{"formula": "CoNi2Si6", "sg": "P-3m1", "xc": "LDA (VWN)", "N(E) within ~0.4 eV of E_F [states/eV per atom]": 0.215}
{"formula": "TiHfZrNbO8", "sg": "Pmmm, #47", "xc": "DFT (PBE)", "remark": "doubtful: it includes the strain energy of another functional's geometry", "mixing enthalpy with respect to Pmmm TiHf2NbO8 and Pmmm TiZr2NbO8 [meV atom⁻¹]": 2.696}
{"formula": "Mo", "sg": "Im-3m", "case": "neutral Mo vacancy, 32-atom cell, from the pure elements", "xc": "r2SCAN+D3(BJ)-ATM", "remark": "doubtful", "defect formation enthalpy ΔH_f [eV]": 3.15, "experimental value": "Mo (Im-3m): vacancy formation energy 3 eV (positron annihilation)"}
{"formula": "ordered GaSe0.625S0.375", "sg": "Cm, #8", "xc": "HSE06@PBE", "calculated minimum direct band gap [eV]": 1.795}
{"formula": "ordered Al0.75In0.25P0.5As0.25Sb0.25", "sg": "Pm, #6", "xc": "revTPSS", "ΔE_f [eV/atom]": -0.29}
{"formula": "InAl2Sb3", "sg": "I-4m2, #119", "case": "(100) surface, 6.7 Å thin film", "xc": "r2SCAN+D4", "electron affinity (EA) [eV]": 4.70}
{"formula": "low cristobalite (SiO2)", "case": "(001) surface, 8.8 Å thin film", "xc": "HSE06@PBE", "calculated minimum direct band gap [eV]": 5.569, "experimental value": "bulk SiO2 (P42/mnm): optical gap 8.75 eV (single crystal, 290 K, optical absorption threshold)"}
{"formula": "Ba2ZnO3", "sg": "C2/c, #15", "case": "Zn_i^0 center, periodic cell with 24 atoms", "xc": "DFT (PBEsol)", "greatest distance moved by any host atom [Å]": 0.496}
{"formula": "CdTe", "case": "(110) surface, 6.8 Å thin film", "xc": "DFT (PBE)", "electron affinity (EA) [eV]": 3.82, "experimental value": "CdTe (zinc blende, F-43m): electron affinity 4.28 eV (300 K)"}
{"formula": "diamond cubic Si", "sg": "Fd-3m", "case": "(001) surface, 8.2 Å film, hydrogen-capped", "xc": "HSE06 hybrid DFT", "ionisation energy [eV]": 5.59}
{"formula": "1T-HfSe2", "sg": "P-3m1", "xc": "LDA+SOC", "calculated HOMO-LUMO gap [eV]": 0.000}
{"formula": "Ni3Sn2Sb2", "sg": "C2/m, #12", "xc": "MACE-MPA-0 (machine-learned potential)", "G_H [GPa]": 41.06, "aggregate Young's modulus Y (VRH) [GPa]": 108.1}
{"formula": "ordered NbW0.5Mo0.5S4", "sg": "Pmm2, #25", "xc": "DFT-LDA", "remark": "doubtful: it includes the strain energy of another functional's geometry", "ΔE_f [eV/atom]": -1.15}
{"formula": "PdAu3", "case": "(111) slab, around 9 angstroms thick, outermost gold swapped out for cadmium", "xc": "vdW-DF-cx", "remark": "doubtful", "N(E) within ~0.2 eV of E_F [states/eV per atom]": 0.393}
{"formula": "NbAs2", "sg": "C2/m, #12", "case": "(100) surface, 12.3 Å thin film", "xc": "PET-OMAD-S+D3(BJ) (machine-learned potential)", "surface energy [J/m2]": 2.20}
{"formula": "Cu", "sg": "Fm-3m", "case": "(311) surface, 17.0 Å film", "xc": "DFT-LDA", "⟨d_NN⟩ [Å]": 2.454, "separation of the film's two opposite outermost atomic planes [Å]": 15.76, "closest atom–atom distance [Å]": 2.411}
{"formula": "TaSTe", "sg": "R3m, #160", "case": "ultrathin sheet, number of layers: 1", "xc": "PBE+D3(BJ)", "remark": "doubtful", "work function Φ [eV]": 4.09}
{"formula": "NiAl", "sg": "R-3m, #166", "case": "(11-20) surface, 8.2 Å thin film", "xc": "DFT (PBE)", "⟨d_NN⟩ [Å]": 2.455, "separation of the film's two opposite outermost atomic planes [Å]": 6.938, "closest atom–atom distance [Å]": 2.367}
{"formula": "Ta2BP", "sg": "R-3m, #166", "case": "V_Ta^0 center, 28-atom supercell, referenced to the pure elements", "xc": "DFT (PBEsol)", "defect formation enthalpy ΔH_f [eV]": 4.12}
{"formula": "WSeTe", "case": "P_Se center in a sheet, on 1 of 12 sublattice sites", "xc": "r2SCAN+D3(BJ)-ATM", "remark": "doubtful: it includes the strain energy of another functional's geometry", "ΔE_sub [eV]": 1.31}
{"formula": "Ba2TiSnO6", "sg": "Fm-3m, #225", "xc": "PBE+U", "atomic volume [A^3/atom]": 14.0}
{"formula": "ordered Ge0.25Sn0.5Si0.25O2", "sg": "P3, #143", "xc": "DFT (PBE)", "ΔE_f [eV/atom]": -1.73}
{"formula": "Cu2TlSe2", "sg": "I4/mmm", "case": "(100) surface, 7.6 Å film", "xc": "DFT (PBEsol)", "surface energy [J/m2]": 0.45}
{"formula": "TiNbO4", "sg": "I-4m2, #119", "case": "(100) surface, 5.9 Å thin film", "xc": "BLYP", "remark": "doubtful: it includes the strain energy of another functional's geometry", "surface energy [J/m2]": 0.60}